Calculated properties

TiF (Fm-3m, #225), 10 GPa; DFT-PBE; density of states within about 0.2 eV of the Fermi level 1.006 states/eV per atom
Zn2NiLi (Fm-3m, #225); PW91; density of states within about 0.2 eV of the Fermi level 0.395 states/eV per atom; mean Fermi velocity 7.968 10⁵ m/s
HfCo2Si2 (I4/mmm, #139), +0.8% [001] uniaxial strain; DFT-PBEsol; density of states within about 0.2 eV of the Fermi level 0.487 states/eV per atom; energy relative to the unstrained cell 0.616 meV/atom; uniaxial stress, positive in tension 2.220 GPa
NiMnFe2 (P2/m, #10); DFT-PBEsol (remark: doubtful); density of states within about 0.2 eV of the Fermi level 1.313 states/eV per atom; mean Fermi velocity 2.266 10⁵ m/s; spin polarisation near the Fermi level 30.57 %; largest spin moment on one atom 1.690 μB
Ti2W3 (Fmmm), -2.25% biaxial strain in the (010) plane; WC; density of states within about 0.2 eV of the Fermi level 1.083 states/eV per atom
Al2CuCo (P4/mmm, #123), 4 GPa; DFT-PBEsol; density of states within about 0.2 eV of the Fermi level 0.479 states/eV per atom; mean Fermi velocity 4.668 10⁵ m/s; spin polarisation near the Fermi level 3.54 %; largest spin moment on one atom 0.284 μB
Ti2FeMnO6 (R3, #146), 4.5 GPa; WC; density of states within about 0.2 eV of the Fermi level 0.398 states/eV per atom; spin polarisation near the Fermi level 84.79 %; largest spin moment on one atom 3.759 μB
Zn5V4 (I4/mmm, #139), (001) biaxial strain, ε∥ = +1.6%, ε⊥ = 0; DFT-PBEsol; density of states within about 0.2 eV of the Fermi level 0.696 states/eV per atom; energy relative to the unstrained cell 5.109 meV/atom; mean in-plane stress, positive in tension 4.301 GPa
Au4GeSiSb4 (Amm2, #38); DFT-PBEsol; density of states within about 0.2 eV of the Fermi level 0.371 states/eV per atom
Fe3Nb (Fm-3m, #225), lattice fixed to that of NbW3; DFT-r2SCAN; density of states within about 0.2 eV of the Fermi level 1.024 states/eV per atom; mean Fermi velocity 3.146 10⁵ m/s; spin polarisation near the Fermi level -36.08 %; largest spin moment on one atom 3.084 μB
Al4Sr (I4/mmm, #139), lattice fixed to that of SrGa4; PBE+D3(BJ); density of states within about 0.2 eV of the Fermi level 0.253 states/eV per atom
MnLiAs (P4/nmm, #129), +2% [110] uniaxial strain; DFT-PBEsol; density of states within about 0.2 eV of the Fermi level 0.416 states/eV per atom; spin polarisation near the Fermi level 2.09 %; largest spin moment on one atom 1.684 μB; energy relative to the unstrained cell 3.020 meV/atom; uniaxial stress, positive in tension 3.456 GPa [lab value: unstrained MnLiAs (tetragonal, antiferromagnetic, P4/nmm): ordered moment 3.72 μB (for Mn, 1.6 K, neutron powder diffraction)]